1. KYHfTiO6 (F-43m), at 8 GPa: r2SCAN volume 12 Å³/atom
2. NaSrHgBi (F-43m), -3% biaxial strain in the (001) plane: HSE06 calculated band gap 0.5 eV
3. C5H13N3O3 (P-1), -1% biaxial strain in the (001) plane: rVV10 (remark: doubtful: the cell isn't fully relaxed) calculated smallest direct gap 3.534 eV
4. InCoF6 (R-3): WC magnetic moment 0.5 μB/atom
5. YSn3 (P4/mmm): LDA density of states within about 0.4 eV of the Fermi level 0.495 states/eV per atom
6. MnFe8Ni3 (Pmmm), under 7.5 GPa pressure: HSE03 calculated band gap 0.0 eV
7. SrPtF6 (Fm-3m), +4.5% biaxial strain parallel to (001): r2SCAN (remark: doubtful) hole mass (harmonic mean over directions) 7.756 m_e
8. BaFe2Ga5 (Immm): r2SCAN density 6.479 g/cm³, mean distance to the nearest neighbour 2.576 Å, lattice constant a 4.107 Å, lattice constant b 7.132 Å, lattice constant c 10.46 Å, mean distance from the Fe site to its 7 nearest neighbours 2.500 Å
9. DyCu2Pb (Fm-3m): LDA density of states within about 0.2 eV of the Fermi level 1.929 states/eV per atom, mean Fermi velocity 1.394 10⁵ m/s, spin polarisation near the Fermi level -82.26 %, largest spin moment on one atom 5.062 μB
10. LiGe2 (R-3m): PET-OMat-S (machine-learned potential) formation energy -0.1 eV/atom
11. Ta3MoC4 (I4/mmm): r2SCAN volume 11 Å³/atom
12. BaCd2P2 (P-3m1), -3% biaxial strain parallel to (11-20): r2SCAN lowest optical phonon at the zone centre (negative if imaginary) 72.56 cm⁻¹
13. MnNi6Al (P4/mmm): MS1 magnetic moment 0.8 μB/atom [measured: Mn0.5Al0.5Ni3 (alloy, Pm-3m): saturation moment per atom 0.465 μB (Spontaneous magnetisation extrapolated to 0 K)]
14. BaCrS2 (P4/nmm), parallel spins: AM05 density of states within about 0.4 eV of the Fermi level 0.264 states/eV per atom, spin polarisation near the Fermi level 43.45 %, largest spin moment on one atom 3.196 μB
15. Au3InBi (P3m1), +3% biaxial strain parallel to (0001): WC density of states within about 0.2 eV of the Fermi level 0.350 states/eV per atom, mean in-plane stress, positive in tension 3.497 GPa
16. Mn3FePd2 (P4/mmm): PBEsol magnetic moment 1.9 μB/atom